Simulation summary

BaHgSn (P-6m2) by OFR2 → volume 33 Å³ per atom [experiment: BaHgSn (P63/mmc): volume 33.17 Å³/atom (diffraction)]
CGe4Sn3 (P3m1), +2% uniaxial strain along [0001] by r²SCAN → lowest optical phonon at the zone centre (negative if imaginary) 38.26 cm⁻¹
GaMo6Ti (Amm2) by HSE → computed band gap 0.0 eV
Ca2GaIrN (P4/mmm) by HSE12+SOC (remark: without LO-TO splitting) → top optical phonon 803 cm⁻¹
AgInPdPt (I4/mmm) by r²SCAN (remark: without LO-TO splitting) → top optical phonon 192 cm⁻¹
BaMg2O8P2 (P-3) by optB88-vdW → volume 15 Å³ per atom
Ga3Ge2Sc3Zn (P-62m) by DFT-LDA → density of states within about 0.2 eV of the Fermi level 0.459 states/eV per atom
CaIn3 (Fm-3m) by PET-OMAD-S (machine-learned potential) → volume 26 Å³ per atom